Calculated properties

MgZnHfO4 (Cm) by RPA@r2SCAN → energy of mixing from Zn2HfO4 and Mg2HfO4 in the C2/m structure 4.127 meV/atom
LaN2Sc (Cmmm), using the YScN2 cell parameters by HSE06 → density of states within about 0.4 eV of the Fermi level 0.063 states/eV per atom
CaLiSr (P4/nmm) by HSEsol (remark: without LO-TO splitting) → highest zone-center phonon 246 cm⁻¹
InRu2Sn (P4/mmm) by r²SCAN → phonon-limited resistivity at 300 K 6.1 μΩ cm
As2Ca2Sr (P-3m1), using the SrCa2P2 cell parameters by PBEsol → theoretical smallest direct gap 1.756 eV
C6NbSi2W3 (P3m1) by PBEsol+DMFT → largest lasting moment of a d shell in the paramagnet 0.064 μB, largest instantaneous moment of a d shell 1.651 μB, mass enhancement of the quasiparticles 1.018
O8P2SrZr (C2/m) by PBEsol → electron effective mass 1.74 electron masses
GaNbPt (F-43m) by PBEsol (remark: without LO-TO splitting) → highest zone-center phonon 214 cm⁻¹
Al2Fe3Ge (P-3m1) by PBEsol → elastic constant C13 106.1 GPa, elastic constant C33 395.7 GPa, elastic constant C44 105.1 GPa, largest spin moment on one atom 0.402 μB, Poisson's ratio (Hill average) 0.257, longitudinal speed of sound in a polycrystal 7.120 km/s
MnRu2Sn (P4/mmm) by SCAN+rVV10 → density of states within about 0.4 eV of the Fermi level 0.502 states/eV per atom, spin polarisation near the Fermi level 43.90 %, largest spin moment on one atom 3.688 μB; vs measured: MnRu2Sn (Fm-3m): ordered moment 3.4 μB (for Mn, 15 K, neutron powder diffraction)
CrHf2N3 (Immm), (001) in-plane biaxial strain of -1.5% by AM05 → density of states within about 0.2 eV of the Fermi level 0.308 states/eV per atom, spin polarisation near the Fermi level -20.50 %, largest spin moment on one atom 2.307 μB
defect chalcopyrite Al2CdTe4 by r²SCAN → density 4.856 g/cm³, mean distance to the nearest neighbour 2.666 Å, lattice constant a 6.244 Å, lattice constant c 11.87 Å, mean distance from the Cd site to its 4 nearest neighbours 2.844 Å; vs measured: density 5.1 g/cm³ (defect chalcopyrite (uncertain)), a = 6.011, c = 12.21 Å (defect chalcopyrite (uncertain), 298 K)